First-principles data

| Compound | Symmetry | Functional | Volume [Å³ per atom] | lab value |
|---|---|---|---|---|
| rock-salt BrNa | Fm3̄m | vdW-DF2 | 27.6 | volume = 26.64 Å³/atom (diffraction) |
| h-InO₃Y | - | RPBE | 14.7 | volume = 13.86 Å³/atom (diffraction) |
| In2Te3 | Imm2 | GGA-PBE | 38.2 | In2Te3 (F-43m): volume = 35.18 Å³/atom (diffraction) |
| marcasite-type P₂Ru | Pnnm | vdW-DF2 | 16.1 | volume = 14.42 Å³/atom (diffraction) |
| orthorhombic Ba₂BiInSe₅ | Cmc2₁ | BEEF-vdW | 32.2 | volume = 30.29 Å³/atom (293 K, diffraction) |
| monticellite (CaMgO₄Si) | - | PBEsol, at 300 K with vibrations, on the crystal relaxed again in that | 12.3 | volume = 12.20 Å³/atom (diffraction) |
| NdB4 | P4/mbm | GGA-PBEsol | 10.6 | volume = 10.56 Å³/atom (diffraction) |
| orthorhombic PtZr | Cmcm | r2SCANh | 19.0 | PtZr (Pm-3m): volume = 18.13 Å³/atom (diffraction) |